formula & space group & system & measured & theory & remark & result \\
\hline
chromium nitride & P-6m2 & (11-20) biaxial strain, ε = -1.2% & - & TPSS & - & average DOS within approximately ±0.2 eV of the Fermi level 0.723 states/eV per atom; average band velocity magnitude at EF 3.311 10⁵ m/s \\
C1 N3 Zr6 & R3 & (0001) plane strained biaxially by -4.5%, remaining dimensions unchanged & - & PET-MAD-S 1.6 (machine-learned potential) & - & elastic strain energy 84.73 meV atom⁻¹; average in-plane stress (σxx + σyy)/2 (tensile > 0) -22.75 GPa \\
CsFeCrF6 & Imma & - & - & PBE+U & - & maximum local spin moment 3.780 Bohr magnetons \\
Hf1 O4 Sn1 & Cmmm & - & - & PW91 & - & atomic volume 12.9 Å^3/atom \\
Hf2 S2 Se4 Zr1 & - & two-dimensional structure & - & optB86b-vdW & - & hole effective mass (harmonic mean over directions) 0.204 m₀ \\
Cd2CuGeO4 & Cm & - & - & DFT (LDA) & - & average DOS within approximately ±0.2 eV of the Fermi level 0.314 states/eV per atom \\
Sn2FeNbO6 & P4/mmm & at 6 GPa & - & DFT (PBEsol) & doubtful & magnetic moment 0.24 μB/atom \\
InAl3O6 & R3 & on the lattice of GaAl3O6 & - & MACE-MPA-0 (machine-learned potential) & - & C44 124.6 GPa; VRH Poisson's ratio 0.297; polycrystalline longitudinal elastic wave velocity vl 9.155 km/s; S-wave velocity of the polycrystalline material 4.920 km/s; elastic Debye temperature θD 785.4 K \\
Na5 S2 Se2 Y1 & P2₁ & - & - & DFT (LDA) & doubtful: it includes the strain energy of another functional's geometry & formation energy -1.32 eV/atom \\
ordered Ge₀.₁₂₅Si₀.₈₇₅ & I-42m & (001) biaxial strain, ε = -1.5% & - & HSE06@PBE & - & calculated bandgap 0.90 eV \\
Al1 La6 Sn1 & P4/mmm & - & - & PET-OMat-S (machine-learned potential) & - & atomic volume 31.5 Å^3/atom \\
C2 Pt1 Si2 Sn1 & P3m1 & - & - & DFT (PBEsol) & - & atomic volume 13.5 Å^3/atom \\
As2 Ni4 Ti1 & P4₂/mnm & +3% strain applied along the [110] axis & - & revPBE & - & average DOS within approximately ±0.4 eV of the Fermi level 0.825 states/eV per atom \\
beta-strontium disilicide & I4₁/amd & - & - & DFT (PBEsol) & - & average DOS within approximately ±0.2 eV of the Fermi level 0.273 states/eV per atom; Hill shear modulus 41.29 GPa; modulus of elasticity (Hill average) 100.5 GPa; total-energy difference E − E_P4332 -16.25 meV atom⁻¹; VRH Poisson's ratio 0.217; polycrystalline longitudinal elastic wave velocity vl 5.629 km/s \\
WPF & P-6m2 & at 1 GPa & - & rev-vdW-DF2 & - & atomic volume 14.7 Å^3/atom \\
ordered Ta₀.₅Nb₀.₅Ni₃ & Pmm2 & (100) biaxial strain, ε = +1.5% & - & rSCAN & - & average DOS within approximately ±0.2 eV of the Fermi level 0.608 states/eV per atom; elastic strain energy 7.011 meV atom⁻¹; average in-plane stress (σxx + σyy)/2 (tensile > 0) 6.005 GPa \\
C1 Mo1 W1 & Pnc2 & +2% strain applied along the [100] axis & - & DFT (r2SCAN) & - & atomic volume 12.6 Å^3/atom \\
sodium bismuth sulfide & R-3m & (0001) biaxial strain, ε = +1.6% & - & DFT (PBEsol) & - & (0001) out-of-plane strain -1.403 % \\
platinum disulfide & P-3m1 & (0001) biaxial strain, ε = +1% & PtS2 (P-3m1): highest zone-centre phonon = 343 cm⁻¹ (film, Raman) & MACE-MPA-0+D3(BJ) (machine-learned potential) & without LO-TO splitting & highest phonon wavenumber at q = 0 (without LO–TO splitting) 320 cm⁻¹ \\
O1-lithium titanium disulfide & - & - & - & DFT (PBEsol) & - & average DOS within approximately ±0.4 eV of the Fermi level 0.446 states/eV per atom \\
Au3 Co2 Fe2 Pt1 & P4mm & - & - & DFT (PBEsol) & doubtful: it includes the strain energy of another functional's geometry & formation energy 0.06 eV/atom \\
Ag2 F7 Fe1 Sc1 & Imma & - & - & PBE+U & - & maximum local spin moment 3.780 Bohr magnetons \\
La1 O6 Rb1 Zr2 & Amm2 & - & - & DFT (PBEsol) & - & calculated smallest valence-to-conduction band gap at the same k-point 3.479 eV \\
Pb4Zr2Sb2O13 & Imm2 & at 9 GPa & - & DFT (r2SCAN) & - & effective mass of electrons 0.35 m₀ \\